Calculations on cubic Hf2Co6B (Fm-3m, #225) (under biaxial strain of -0.75% in the (001) plane) with PBEsol+DMFT yield a computed bandgap of 0.00 eV.
With DFT-HSE06, we obtain for rhombohedral Y2PdZnO6 (R-3, #148) a computed bandgap of 3.37 eV.
In the lab, unstrained KTaO3 (perovskite, Pm-3m) shows a band gap of 3.5 eV (approximate). With DD-RSH-CAM, we obtain for cubic potassium tantalate (sheared by +1.5% between the [110] and [001] axes) a computed bandgap of 4.23 eV.
With DFT-r2SCAN, we obtain for CsBe4As3 (P4/mmm) (-3% uniaxial strain along [001]) a computed bandgap of 0.99 eV.
With DFT-HSE06, we obtain for hexagonal Mg2AgAl (P63/mmc, #194) a computed bandgap of 0.00 eV.
With BEEF-vdW, we obtain for orthorhombic RuWO4 (Cmmm, #65) a computed bandgap of 0.00 eV.
With DFT-HSE06, we obtain for orthorhombic CaPb2Ti3O9 (Cmmm, #65) (at a pressure of 4.5 GPa) a computed bandgap of 2.89 eV.
Experimentally, FeB (Pnma) at ambient pressure has a band gap of 0 eV (a metal, no gap). Calculations on tetragonal iron monoboride (FeB) (I41/amd, #141) (at a pressure of 10 GPa) with vdW-DF-cx yield a computed bandgap of 0.00 eV.
In the lab, unstrained LuGa3 (Pm-3m) shows a band gap of 0 eV (a metal, no gap). Calculations on L12 LuGa3 (using the UGa3 cell parameters) with DFT-PBEsol yield a computed bandgap of 0.00 eV.
Calculations on Ni8As2P (C2/m) (+0.8% biaxial strain in the (001) plane) with DFT-HSE06 yield a computed bandgap of 0.00 eV.
Calculations on orthorhombic Li8SnGeO8 (Amm2, #38) with GW (G0W0 from r2SCAN) yield a computed bandgap of 5.99 eV.
When LaPt2Ge2 (P21/c) is measured, the band gap is 0 eV (a metal, no gap). With optB88-vdW, we obtain for CaBe2Ge2-type LaPt2Ge2 a computed bandgap of 0.00 eV.
Calculations on C4H4O2 (P21) with r2SCAN+D3(BJ) yield a computed bandgap of 3.92 eV.
Calculations on triclinic C12H10N2Te2 (P1, #1) (at a pressure of 4.5 GPa) with r2SCAN+rVV10 yield a computed bandgap of 1.47 eV.
With r2SCAN+SOC, we obtain for rhombohedral Ta2Nb3Ti2 (R-3m, #166) (using the Ta2W3Ti2 cell parameters) a computed bandgap of 0.00 eV.
Calculations on orthorhombic LiMgFeO3 (Imm2, #44) ([001] axis strained uniaxially by +0.75%) with DFT-PBEsol (remark: doubtful: it relaxed to a cell whose proportions differ from the given one's by over 8%) yield a computed bandgap of 0.44 eV.
With DFT-HSE06, we obtain for CaBe2Ge2-type UCo2P2 a computed bandgap of 0.00 eV.
With DFT-PBEsol, we obtain for rhombohedral GeSi12C (R3m, #160) (+1.5% biaxial strain in (0001), no Poisson relaxation) a computed bandgap of 0.00 eV.
Calculations on monoclinic CsAlTe2 (C2/c, #15) with RS-DDH yield a computed bandgap of 3.32 eV.
Calculations on K5BiO5 (C2/m) with mBJ yield a computed bandgap of 2.38 eV.
Calculations on trigonal Ca2CoZnO2S2 (P3m1, #156) with DFT-HSE06 yield a computed bandgap of 2.86 eV.
With CAM-B3LYP, we obtain for monoclinic La2SSe2 (C2/m, #12) a computed bandgap of 5.47 eV.
With DFT-r2SCAN, we obtain for tetragonal Cs4TaNb3N8 (P-4, #81) a computed bandgap of 2.14 eV.
With DFT-HSE06, we obtain for In3Ga3PAs5 (R3) (+1% uniaxial strain along [0001], other dimensions held) a computed bandgap of 0.43 eV.
Calculations on monoclinic SnPtS4 (P2/c, #13) with DFT-r2SCAN yield a computed bandgap of 1.18 eV.
Calculations on hexagonal TiZnGa (P63/mmc, #194) with DFT-HSE06 yield a computed bandgap of 0.00 eV.
Calculations on orthorhombic CsRbNa2SeS (Pmm2, #25) with DFT-HSE06 yield a computed bandgap of 3.05 eV.
When CsAu (Pm-3m) at ambient pressure is measured, the optical gap is 2.6 eV (optical absorption). Calculations on cubic cesium auride (CsAu) (Pm-3m, #221) (at a pressure of 8 GPa) with WC yield a computed bandgap of 0.42 eV.
With DFT-HSE06, we obtain for NaSrSb (P63/mmc) (+1% uniaxial strain along [1-100]) a computed bandgap of 0.26 eV.
With DFT-r2SCAN, we obtain for trigonal Cr2TiW2N5 (P3m1, #156) (P3m1 atomic arrangement with 10% mixed pairs) a computed bandgap of 0.00 eV.
Calculations on rhombohedral La2SnBr2 (R-3m, #166) (+2% biaxial strain in (0001), no Poisson relaxation) with DFT (LDA) yield a computed bandgap of 0.35 eV.
Calculations on triclinic C6H6In2F2O4 (P-1, #2) (at a pressure of 1 GPa) with DD-RSH-CAM yield a computed bandgap of 5.71 eV.